Computed values

formula	symmetry	case	expt.	method	remark	highest optical phonon frequency at Γ [cm^-1]
β-H$_{2}$NiO$_{2}$	-	+0.75% (0001) biaxial strain	unstrained H2NiO2 (P-3m1): highest zone-centre phonon = 3634 cm⁻¹ (powder, FTIR spectroscopy)	rev-vdW-DF2	without LO-TO splitting	3593
4H-germanium	P6$_{3}$/mmc	+2% (0001) biaxial strain	unstrained Ge (diamond, Fd-3m): highest zone-centre phonon = 300.6 cm⁻¹ (Raman)	PBEsol	without LO-TO splitting	276
half-Heusler NiHfSi	-	-	-	PBE	without LO-TO splitting	296
Ag5InSnSb	Pmm2	-	-	LDA	without LO-TO splitting	162
CdIn2Se2Te2	C2	-	-	PBEsol+D3(BJ)	without LO-TO splitting	209
tetragonal HgCs$_{2}$PBr$_{6}$	P4/mmm	-	-	SevenNet-l3i5 (machine-learned potential)	without LO-TO splitting	216
tetragonal HfBaO$_{2}$S	P4/mmm	-	-	SevenNet-0 (machine-learned potential)	without LO-TO splitting	371
BaSrGa2As2	Pm	-	-	MACE-MPA-0 (machine-learned potential)	without LO-TO splitting	178
tetragonal CuCoTa$_{2}$	P4/mmm	-	-	PET-OMat-S (machine-learned potential)	without LO-TO splitting	215
PtHfSe$_{4}$	-	free-standing 2D crystal	-	PET-OMat-S (machine-learned potential)	without LO-TO splitting	220
orthorhombic SiGe	Pmma	-2.4% uniaxial strain parallel to [001]	Si0.5Ge0.5 (diamond-type random alloy, Fd-3m): highest zone-centre phonon = 490 cm⁻¹ (film, 300 K, Raman scattering)	Tersoff (force field)	without LO-TO splitting	519
rock-salt indium arsenide	-	-	InAs (F-43m): highest zone-centre phonon = 221.8 cm⁻¹ (polycrystal, 295 K, micro-Raman)	PBE+D3(BJ)	without LO-TO splitting	123
trigonal ZnMgTe$_{2}$	P3m1	-	-	PBEsol	without LO-TO splitting	263
MgCdSe2	P3m1	on the lattice of MgCdS2	-	PET-MAD-S 1.6 (machine-learned potential)	without LO-TO splitting	336
monoclinic LiInP$_{2}$O$_{6}$	C2	-	-	MACE-MPA-0+D3(BJ) (machine-learned potential)	without LO-TO splitting	1001
hexagonal chromium disilicide (CrSi$_{2}$)	P6$_{4}$22	-2.4% uniaxial strain parallel to [0001]	CrSi2 (P6222): highest zone-centre phonon = 456 cm⁻¹ (the highest Raman-active mode, at 295 K, by Raman spectroscopy, on a single crystal)	PBEsol	without LO-TO splitting	504